Computed values

With PBE, we obtain for orthorhombic Ba2FeO6V [Pmm2] (remark: doubtful: it includes the strain energy of another functional's geometry) an energy of formation of -2.45 eV/atom.
Calculations on orthorhombic As2GaIn2Sb [Imm2] (+1.5% isotropic strain within the (001) plane) with MACE-MPA-0 (machine-learned potential) yield an energy relative to the unstrained cell of 2.216 meV/atom and a mean in-plane stress, positive in tension of 0.784 GPa.
Calculations on triclinic MnReS4 [P-1] (uniaxial strain ∥ [001]: -1.5%) with MACE-MPA-0+D3(BJ) (machine-learned potential) yield a volume of 17.4 Å³/atom.
With PBE, we obtain for monoclinic NbSi4Ti [C2/m] (in the ZrTiSi4 lattice) a density of states within about 0.4 eV of the Fermi level of 0.421 states/eV per atom.
With r2SCAN+rVV10, we obtain for monoclinic ordered GaP0.625As0.375 [Pm] a calculated smallest direct gap of 1.265 eV.
With PBEsol, we obtain for monoclinic Ba2LaNbO6 [C2/m] (+1% isotropic strain within the (001) plane) a volume of 16.1 Å³/atom. Experiment gives unstrained Ba2LaNbO6 (C2/m) a volume of 15.61 Å³/atom (300 K, diffraction).
Calculations on monoclinic ordered Zr0.5Ti0.5O2 [P2/c] (-1% isotropic strain within the (010) plane) with r2SCAN yield an energy relative to the unstrained cell of 1.591 meV/atom and a mean in-plane stress, positive in tension of -1.986 GPa.
Calculations on cubic Fe3Sb [Pm-3m] with PBE yield a density of states within about 0.2 eV of the Fermi level of 0.875 states/eV per atom, a mean Fermi velocity of 3.210 10⁵ m/s, a spin polarisation near the Fermi level of -43.04 % and a largest spin moment on one atom of 2.533 μB.
Calculations on orthorhombic Co3Ir [Pmm2] with LDA (remark: doubtful: it includes the strain energy of another functional's geometry) yield an energy of formation of 0.07 eV/atom.
With LDA, we obtain for monoclinic Cl2InP2V [Pm] a calculated band gap of 0.18 eV.
Calculations on CuPt-ordered InGaAs2 [R3m] with PBE yield a lowest optical phonon at the zone centre (negative if imaginary) of 49.45 cm⁻¹.
With PET-OMat-S+D3(BJ) (machine-learned potential), we obtain for monoclinic ordered Ta0.5Nb0.5P [Pc] (+1% isotropic strain within the (001) plane) a volume of 15.7 Å³/atom.
With PBE, we obtain for cubic Co3NiSi8 [Pm-3m] (uniaxial strain ∥ [001]: +0.8%) a volume of 13.0 Å³/atom.
With PBEsol, we obtain for orthorhombic Ge2O8SiZr [Cmmm] (-1.6% isotropic strain within the (001) plane) a longest distance from Ge to its first shell of neighbours of 1.939 Å and a strain normal to the (001) plane of 1.047 %.
Calculations on trigonal ordered Hf0.5Zr0.5S2 [P-3m1] with SevenNet-l3i5+D3(BJ) (machine-learned potential) yield a lowest optical phonon at the zone centre (negative if imaginary) of 32.04 cm⁻¹.
With rev-vdW-DF2, we obtain for Ti3W3Al2C4 [P-3m1] an energy of formation of -0.56 eV/atom.
Calculations on hexagonal Al2B3InN6 [P-6m2] with r2SCAN+D3(BJ) yield a density of states within about 0.4 eV of the Fermi level of 0.053 states/eV per atom.
Calculations on tetragonal lithium hydroxide [P4/nmm] with PET-OMat-S+D3(BJ) (machine-learned potential) yield a volume of 8.4 Å³/atom. When LiOH (P4/nmm) is measured, the volume is 9.08 Å³/atom (diffraction).
Calculations on SiO2 [P6222] (-3% biaxial strain in the (0001) plane) with PBEsol yield a strain normal to the (0001) plane of 3.473 %.
With PBE, we obtain for rhombohedral ordered Ge0.125Si0.875 [R3m] a calculated smallest direct gap of 1.320 eV.
With LDA, we obtain for IrRu2NiAl4 [Pmm2] (remark: doubtful: it includes the strain energy of another functional's geometry) an energy of formation of -0.79 eV/atom.
Calculations on tetragonal LaLuO6Sc2 [P4/mmm] with PBE yield a volume of 13.1 Å³/atom.
Calculations on Cd3ZnSe2Te2 [Cm] (-3% uniaxial strain along [001]) with LDA yield a hole mass (harmonic mean over directions) of 0.137 m_e, an energy relative to the unstrained cell of 3.951 meV/atom and a uniaxial stress, positive in tension of -1.421 GPa.
With PBE+U, we obtain for orthorhombic FeO6Rb2Si2 [C2221] a calculated gap between filled and empty bands at the mesh's k-points, which can be wider than the band gap (0 if under 0.1 eV) of 2.66 eV.
Calculations on monoclinic tantalum pentoxide [Cm] with PBEsol yield a hole mass (harmonic mean over directions) of 2.165 m_e.
With MACE-MPA-0 (machine-learned potential), we obtain for hexagonal GeIn2O6Zn [P-6m2] a bulk modulus of 113 GPa.
Calculations on tetragonal In3N7Sc3Y [I4mm] with PBE yield an energy of formation of -0.89 eV/atom.
Calculations on ZrTiH2 [Pmmm] (+2% biaxial strain in the (010) plane) with PBEsol yield a volume of 11.5 Å³/atom.
With PBEsol, we obtain for orthorhombic ordered Ga0.75Al0.25P0.75Sb0.25 [Pmm2] (in the Ga3AlAs3Sb lattice) a mean electron mass of 0.05 m_e.
With PBE, we obtain for monoclinic N4PSc5 [C2/m] (uniaxial strain ∥ [010]: -0.5%) a volume of 13.0 Å³/atom.
Calculations on PtRu3 [R-3m] (-1.5% uniaxial strain along [1-100]) with PBEsol yield a calculated band gap of 0.00 eV.
With PBE+D3(BJ), we obtain for monoclinic AsBiSb6Se12 [Pm] (-0.5% isotropic strain within the (001) plane) a lattice constant a of 6.926 Å, a lattice constant b of 3.985 Å, a lattice constant c of 18.91 Å, a density of 6.289 g/cm³, a mean distance to the nearest neighbour of 2.786 Å and a shortest distance from Bi to its first shell of neighbours of 2.887 Å.